Computed values

MACE-MPA-0 (machine-learned potential) predicts that KLaFeTaO6 (P4mm, tetragonal) (remark: not the ground state) has a volume of 13.0 Å³ per atom.

SevenNet-l3i5+D3(BJ) (machine-learned potential) gives ordered InTe0.5Se0.5 (Cm, monoclinic) a volume of 32.4 Å³ per atom.

RPBE predicts that CoCuAl6 (P-6m2, hexagonal) has a volume of 15.2 Å³ per atom.

In the lab, LiAlO2 (P41212) shows a volume of 10.43 Å³/atom (345 K, diffraction). LDA gives α-LiAlO2 (R-3m) a volume of 7.9 Å³ per atom.

Stillinger-Weber (force field) predicts that Hg5S3SeTe (R3m, rhombohedral) (-1.5% biaxial strain in the (0001) plane) has a volume of 26.7 Å³ per atom.

LDA gives TiMoN2 (P-3m1) a volume of 9.5 Å³ per atom.

PBE gives Al4NP2As (Amm2, orthorhombic) (at 8 GPa) a volume of 17.1 Å³ per atom.

Experimentally, CaCO3 (R-3c) has a volume of 12.23 Å³/atom (298 K, diffraction). MACE-MPA-0 (machine-learned potential) gives CaCO3 (R3m) a volume of 12.1 Å³ per atom.

MEAM (force field) gives Mn2FeCo (Pmmm, orthorhombic) (+0.5% biaxial strain in the (001) plane) (remark: doubtful: it relaxed to a cell whose proportions differ from the given one's by over 8%) a volume of 11.8 Å³ per atom.

PBEsol gives Hf2Nb2Mo2C5 (Cm, monoclinic) a volume of 12.0 Å³ per atom.

Experiment gives YTiO3 (Pnma) a volume of 11.55 Å³/atom (293 K, diffraction). PBE predicts that YTiO3 (P63/mmc) has a volume of 12.9 Å³ per atom.

Experimentally, RuGa (Pm-3m) has a volume of 13.64 Å³/atom (diffraction). PBEsol predicts that RuGa (Pnma, orthorhombic) has a volume of 14.5 Å³ per atom.